First-principles data

GW (G0W0 from PBE) predicts that In2GaAlO6 (P-6m2) (+1.6% uniaxial strain along [0001]) has a calculated band-gap energy of 3.00 eV.
GFN1-xTB (tight binding) gives SnSi2Ge3 (P3m1) (+1% uniaxial strain along [0001], other dimensions held) a total energy per atom referenced to zero strain of 0.981 meV per atom and a uniaxial stress (tension positive) of 1.266 GPa.
When unstrained K2SiF6 (Fm-3m) is measured, the volume is 14.99 Å³/atom (diffraction). GGA-PBEsol predicts that hieratite (potassium silicofluoride) ([111] axis strained uniaxially by +1.5%) has a mean atomic volume of 14.8 Å³/atom.
rev-vdW-DF2 predicts that HfOTe (P6̄m2, hexagonal) (at the lattice parameters of PtOTe) (remark: doubtful: a control may not isolate what it is meant to, or may not be quite as described) has a near-Fermi-level density of states (DOS, window half-width ≈ 0.2 eV) of 0.045 states/eV per atom.
GGA-PBEsol gives ordered Al₀.₅Ga₀.₅P₀.₅As₀.₂₅Sb₀.₂₅ (Cm, monoclinic) ((100) biaxial strain, ε = -1%) a calculated band-gap energy of 0.52 eV.
WC gives ordered W₀.₁₂₅Mo₀.₈₇₅N (P3m1, trigonal) a mean atomic volume of 10.0 Å³/atom.
GGA-PBE gives AlInO₃ (R3̄c, rhombohedral) (at the lattice parameters of YAlO₃) a calculated band-gap energy of 1.96 eV.
MACE-MPA-0 (machine-learned potential) predicts that ordered PbHf₀.₅Ti₀.₅O₃ (P4mm, tetragonal) (remark: without LO-TO splitting) has a highest-frequency Γ mode without LO–TO splitting of 720 cm-1.
GGA-PBE gives Mn₆W₆C (Fd3̄m, cubic) a mean atomic volume of 12.7 Å³/atom.
GGA-PBEsol gives Sc₂O₃ (scandium(III) oxide) (R3m, rhombohedral) ([112̄0] axis strained uniaxially by -1.2%) a reciprocal of the direction-averaged inverse hole effective mass of 0.955 m_0, a total energy per atom referenced to zero strain of 0.813 meV per atom and a uniaxial stress (tension positive) of -1.740 GPa.
LAK predicts that Hf2Zr3Se10 (I4/mmm) (remark: doubtful: it includes the strain energy of another functional's geometry) has an E_f of -1.06 eV atom⁻¹.
GGA-PBEsol predicts that a sheet of BiSbSeTe2 (+1.5% biaxial strain in its plane) has an average nearest-neighbor distance ⟨d_NN⟩ of 3.010 Å, a geometric thickness (center to center of the outermost atoms) of 7.002 Å, a shortest bond length from Te to its first coordination sphere of 2.988 Å and a maximum distance from Te to its first-shell neighbors of 3.033 Å.
PBE+D3(BJ) predicts that alpha-lead monoxide (under biaxial strain of -1.5% in the (001) plane, other dimensions fixed) has an average nearest-neighbor distance ⟨d_NN⟩ of 2.323 Å, a shortest bond length from Pb to its first coordination sphere of 2.323 Å and a maximum distance from Pb to its first-shell neighbors of 2.323 Å.
EAM (force field) gives α-zirconium (P6₃/mmc, hexagonal) ([0001]–[11̄00] shear strain: +3.38%) a lowest q = 0 optical phonon frequency ν_opt (minus sign if imaginary) of 88.32 cm-1.
GGA-PBEsol predicts that CoFeCaAs₂ (I4̄m2, tetragonal) has a calculated band-gap energy of 0.00 eV.
mBJ gives Hf3Si3N8 (P-6) a calculated E_g^dir of 3.309 eV.
GGA-PBE predicts that ZrGeSiO6 (P2) has an E_f of -2.48 eV atom⁻¹.
LDA predicts that SnZn₃Pt₃Sb (Pmm2, orthorhombic) (remark: doubtful: it includes the strain energy of another functional's geometry) has an E_f of -0.17 eV atom⁻¹.
GGA-PBE gives ordered Sr₀.₅Ca₀.₅HfO₃ (P4/mmm, tetragonal) a lowest q = 0 optical phonon frequency ν_opt (minus sign if imaginary) of -190.1 cm-1.
PBE+D3(BJ) gives AlB₅N₆ (P6̄m2, hexagonal) an a of 2.643 Å, a length of lattice vector c of 20.22 Å, a crystal density of 2.241 g/cm^3 and an average nearest-neighbor distance ⟨d_NN⟩ of 1.526 Å.
As measured, Ni (Fm-3m) has a volume of 10.94 Å³/atom (diffraction). GGA-PBEsol gives Ni (nickel) a mean atomic volume of 10.4 Å³/atom.
PET-MAD-S 1.6 (machine-learned potential) predicts that ordered CdS₀.₆Se₀.₄ (R3m, rhombohedral) ((0001) biaxial strain, ε = +3%) has a total energy per atom referenced to zero strain of 13.28 meV per atom and a mean in-plane normal stress in the tension-positive convention of 2.621 GPa.
LDA predicts that ordered Ge₀.₅Si₀.₅O₂ (Pc, monoclinic) ((001) biaxial strain, ε = -1.5%) has a reciprocal of the direction-averaged inverse hole effective mass of 3.617 m_0, a total energy per atom referenced to zero strain of 1.547 meV per atom and a mean in-plane normal stress in the tension-positive convention of -0.789 GPa.
MACE-MPA-0 (machine-learned potential) predicts that ordered Ge₀.₅Si₀.₅ZrO₄ (Cmm2, orthorhombic) has an E_f of -2.76 eV atom⁻¹.